DFT results

## orthorhombic SnGeO4 [Cmmm], superlattice period 1 + 1
r2SCAN meta-GGA results
bulk modulus: 230 GPa

## hexagonal HgAs2 [P63/mmc]
DFT (PBEsol) results
calculated density: 8.377 g/cm3
mean NN distance: 2.724 Å
cell length a: 3.648 Å
lattice parameter c: 12.06 Å
average distance from As to its 3 nearest neighbors: 2.518 Å

## monoclinic LaYTa2O8 [P2], superlattice period 1 + 1
HSE06 hybrid DFT results
formation energy from the elements: -3.4 eV atom⁻¹

## chalcopyrite CuBSe2
B3LYP results
median energy of optical transitions: 6.548 eV

## Co2AsTe2, sheet, two layers, turned 180°, Te over Co
r²SCAN+D3(BJ) results
electronic density of states near the Fermi level (within about 0.2 eV): 0.475 states/eV per atom
interlayer binding energy of the bilayer: 0.447 J m-2

## cubic Ti3Ag [Pm-3n]
BEEF-vdW results
volume per atom: 17 Å³/atom
observed: Ti3Ag (P4/mmm): volume = 17.31 Å³/atom (diffraction)

## orthorhombic TaCoCu2 [Pmmn]
r2SCAN meta-GGA results
cell length a: 4.316 Å
unit-cell parameter b: 4.922 Å
lattice parameter c: 4.741 Å
calculated density: 12.10 g/cm3
mean NN distance: 2.451 Å
average distance from Co to its 12 nearest neighbors: 2.617 Å

## trigonal PdPt2NiSi2 [P3m1]
DFT (PBEsol) results
volume per atom: 14 Å³/atom

## cubic Ag4SbBi [F-43m]
AM05 results
remark: doubtful: it includes the strain energy of another functional's geometry
formation energy from the elements: 0.1 eV atom⁻¹

## NbS2 [P63/mmc]
r²SCAN+D3(BJ) results
formation energy from the elements: -1.3 eV atom⁻¹
observed: NbS2 (phase not stated): formation enthalpy = -356 kJ/mol (298.15 K)

## SnAt2, two-dimensional structure, parallel-stacked bilayer, At on top of At
MGGAC results
calculated direct gap E_g,dir: 2.243 eV

## hexagonal ReTe2 [P63/mmc]
r²SCAN+rVV10 results
volume per atom: 26 Å³/atom